DFT results

Au5Ag4Sb (P3m1) by r²SCAN → calculated E_g 0.00 eV
TaMnNi5Rh (Pmmm) by r²SCAN → net magnetic moment μ 0.67 μB/atom
MoO2 (Pbcn) by PBEsol → cell volume per atom 10.7 Å3/atom; vs observed: MoO2 (P21/c): volume 10.83 Å³/atom (diffraction)
GaAl5SbAs5 (Pmm2), +4.5% [100]/[010] shear strain by PBEsol+D3(BJ) → direction-averaged hole mass m_h (harmonic mean) 0.207 m_0
ordered Cd2PdGa0.5Al0.5 (P-6m2), (0001)-plane biaxial strain: +1.2% by r²SCAN → cell volume per atom 18.7 Å3/atom
YWO4 (Cmmm) by SevenNet-l3i5 (machine-learned potential) → compression modulus 166 GPa
Hf2Ni3Cu3 (R32) by LDA → DOS within ~0.2 eV of E_F 0.444 states/eV per atom
BaCu4P2 (R-3m), (0001)-plane biaxial strain: -2% by r²SCAN → (0001) out-of-plane strain 1.408 %
HfPd2Se6 (C2/m), (010)-plane biaxial strain: -2% by rVV10 → calculated E_g 0.00 eV
ordered Mg0.5Zn0.5Na2SiSe4 (Amm2), under an applied pressure of 3 GPa by r²SCAN → cell volume per atom 24.8 Å3/atom
ScP (P-6m2) by r²SCAN → lattice parameter a 3.684 Å, cell length c 3.342 Å, density 3.211 g/cm³, average nearest-neighbor distance 2.705 Å, shortest P–X distance (X in the first shell) 2.705 Å, longest P bond length in the first coordination shell 2.705 Å; vs observed: ScP (Fm-3m): density 3.28 g/cm³ (X-ray)
Nb2WCo4Ag (Pmmm), +1.5% [100] uniaxial strain by r²SCAN → longest Co bond length in the first coordination shell 2.742 Å, ⟨ε_⊥⟩ -0.569 %